Calculated properties

monoclinic Ba₂BiTaO₆, uniaxial [001] strain of +0.75% by HSE06 → calculated lowest direct bandgap 3.534 eV, median photon energy of the optical transitions 8.536 eV, E_strain 0.400 meV per atom, axial stress under uniaxial loading (tensile positive) 1.305 GPa; vs expt.: Ba2BiTaO6 (R-3): band gap = 3.2 eV (film, 40 nm, optical absorption)
Cr₂MoVN₄ (space group #187) by r2SCAN → a-axis lattice constant 2.764 Å, lattice constant c 10.50 Å, volumetric mass density 7.335 g/cm^3, avg. NN distance rNN 2.054 Å, shortest Mo–neighbor distance in the first coordination shell 2.121 Å, largest Mo–ligand distance in the first coordination shell 2.121 Å
Nb₂Ga₃Si (space group #70) by r2SCAN → ΔHf -0.2 eV/atom
Rb₂SiSb₂ (space group #72) by r2SCAN → ΔHf -0.4 eV/atom
Sc₂Ta₂BC₂ (space group #1), at the lattice parameters of Sc₂Mo₂BC₂ by HSE06 → electronic density of states near the Fermi level (within about 0.4 eV) 0.306 states/eV per atom
Sc₅BiTe₄ (space group #71) by BLYP → ΔHf -1.0 eV/atom
Ru₂VO₆ (space group #65) by SevenNet-l3i5 (machine-learned potential) (remark: doubtful: it relaxed to a cell whose proportions differ from the given one's by over 8%) → lowest optical-branch frequency at the BZ center (negative for an imaginary mode) -264.5 cm^-1
V₂ReS₃Se₃ (space group #8), at the lattice parameters of Mo₂ReS₃Se₃ by SOGGA → net spin moment 0.1 μ_B/atom
HfZrFe4 (space group P-3m1), on the lattice of HfTiFe4 by LDA → net spin moment 0.8 μ_B/atom
RbGaBiH (space group #156) by optB88-vdW → Hill shear modulus 14.03 GPa, E_VRH 35.05 GPa, C11 55.87 GPa, C12 18.42 GPa, C13 12.17 GPa, C33 27.24 GPa
InMn₂Rh₃ (space group #123), uniaxial [001] strain of -1.6% by PBEsol → cell volume per atom 14 Å3/atom
Mn₃Au₁₁ (space group #12) by PBEsol → ΔHf -0.1 eV/atom
MgCdSTe (space group #160) by MS1 → cell volume per atom 29 Å3/atom
TiRuNi₂Ge₂ (space group #99) by HSE12s → cell volume per atom 13 Å3/atom
VRh₆In (space group #123) by MACE-MPA-0 (machine-learned potential) → cell volume per atom 15 Å3/atom
3C-SiC (space group F-43m), +1% biaxial strain in the (111) plane by GW (G0W0@PBE) → calculated band gap 2.1 eV; vs expt.: unstrained SiC (F-43m): band gap = 2.3 eV
Hf₅Bi₄ (space group #87), +0.8% biaxial strain parallel to (001) by PBEsol → cell volume per atom 25 Å3/atom
Ru₃CoAgAl₄ (space group #42), +2.4% biaxial strain parallel to (001) by PBEsol+DMFT → highest long-lived on-site d-electron moment in the paramagnetic (PM) phase 1.471 Bohr magnetons, maximum instantaneous local moment of a d shell 1.809 Bohr magnetons, quasiparticle mass enhancement factor m*/mb 2.305
BaSrBi₄O₁₂ (space group #12) by r2SCAN → shortest Bi–neighbor distance in the first coordination shell 2.104 Å, largest Bi–ligand distance in the first coordination shell 2.138 Å
CuScBrI₃ (space group #1) by rVV10 → cell volume per atom 36 Å3/atom
silica (space group #14) by PBEsol → calculated band gap 5.7 eV; vs expt.: SiO2 (phase not stated): band gap = 9.0 eV (indirect)
InGaPAs (space group Pmm2), +0.8% biaxial strain in the (001) plane by HSE06 → largest In–ligand distance in the first coordination shell 2.611 Å, (001) out-of-plane strain -0.733 %
Au₂HfSSe₂ (space group #12) by rSCAN → calculated lowest direct bandgap 0.600 eV
SnO2 (space group P1) by rigid-ion Morse (force field) → cell volume per atom 32 Å3/atom; vs expt.: SnO2 (P42/mnm): volume = 11.92 Å³/atom (diffraction)
C28H26Pb2 (space group P-1) by SevenNet-0+D3(BJ) (machine-learned potential) → lowest optical-branch frequency at the BZ center (negative for an imaginary mode) 19.57 cm^-1
TaMo₂ (space group #227) by r2SCAN → ΔHf 0.0 eV/atom
Cr₃Mg₄Al₄ (space group #8) by PET-OMat-S (machine-learned potential) → cell volume per atom 17 Å3/atom
tantalum ditelluride (space group #42) by MS1 → electronic density of states near the Fermi level (within about 0.2 eV) 0.892 states/eV per atom, Fermi-surface average of vF 2.715 10⁵ m/s
Ru₂RhAl (space group #123) by PET-OMat-S (machine-learned potential) → C44 142.0 GPa, Poisson's ratio (Voigt–Reuss–Hill average) 0.351, longitudinal sound velocity vl (polycrystalline) 5.792 km/s, polycrystalline transverse sound velocity 2.778 km/s, Debye temperature from elastic constants 386.1 K
Pb2LiCuS2F2 (space group P-4m2) by rSCAN → calculated band gap 1.4 eV
FeNi₂B (space group #62) by PET-OMat-S (machine-learned potential) → ΔHf -0.2 eV/atom
SrZn₅Se₆ (space group #12) by HSE06 → calculated band gap 1.8 eV